Task: estimate the SOGGA result for AlC2 [P6/mmm] (on the lattice of AlB2).
Answer: density of states within about 0.2 eV of the Fermi level 0.421 states/eV per atom and mean Fermi velocity 8.659 10⁵ m/s

Q: What does GGA-PBEsol give for Li2LaBiTe4 [P2/m]?
A: The computed band gap is 1.07 eV.

Q: What does GGA-PBEsol give for orthorhombic ordered Cd0.25Zn0.75Te0.5S0.5 [Amm2]?
A: The formation energy is -0.52 eV per atom.

Q: What does SG4 give for SrHfSb [I4/mmm]?
A: The volume is 28.4 Å³ per atom.

Task: estimate the r²SCAN result for gamma-Sr2GeSe4 (-2.25% biaxial strain in the (001) plane, other dimensions held) (remark: without LO-TO splitting).
Answer: highest zone-center phonon frequency 290 cm⁻¹

Q: What does r²SCAN give for rhombohedral ordered In0.75Ga0.25Sb [R3m]?
A: The density is 5.559 g/cm³, the mean distance to the nearest neighbour is 2.768 Å, the lattice constant a is 4.563 Å, the lattice constant c is 44.78 Å and the mean distance from the Sb site to its 4 nearest neighbours is 2.797 Å.

Q: What does GGA-PBEsol give for D019 Fe3Ga (-1.6% biaxial strain in the (10-10) plane)?
A: The net magnetic moment is 1.53 μB per atom.

Task: estimate the GAM result for monoclinic BiSbSSe2 [Cm].
Answer: mean electron effective mass 0.20 electron masses

Task: estimate the r²SCAN result for monoclinic CaZn2PBr3 [Pm].
Answer: mean distance from the Ca site to its 4 nearest neighbours 2.779 Å

Task: estimate the r2SCAN+rVV10 result for tetragonal AgCuAl2Te4 [I-42m].
Answer: computed band gap 1.03 eV

Task: estimate the GGA-PBEsol result for Ta2Mo3C2N3 [P-6m2] (remark: without LO-TO splitting).
Answer: highest zone-center phonon frequency 728 cm⁻¹

Q: What does PET-OMat-S+D3(BJ) (machine-learned potential) give for orthorhombic Na2AgCl3 [Immm] (+1% biaxial strain in the (001) plane)?
A: The lowest optical phonon at the zone centre (negative if imaginary) is 53.17 cm⁻¹.

Task: estimate the LDA result for geikielite (MgTiO3) [R-3] (+2% biaxial strain in the (11-20) plane).
Answer: volume 10.3 Å³ per atom
As measured, unstrained MgTiO3 (R-3) has a volume of 10.25 Å³/atom (diffraction).

Task: estimate the HSE result for orthorhombic ThTeF2 [Pmmn] (-2.4% uniaxial strain along [001]) (remark: without LO-TO splitting).
Answer: highest zone-center phonon frequency 385 cm⁻¹

Task: estimate the HSE result for tetragonal Ca2La4In2SO [I4/mmm].
Answer: density of states within about 0.4 eV of the Fermi level 0.439 states/eV per atom and highest zone-centre vibration of the computed cell 345.7 cm⁻¹

Q: What does HSE12s give for TaRhNiAu [I-4m2] (remark: without LO-TO splitting)?
A: The highest zone-center phonon frequency is 207 cm⁻¹.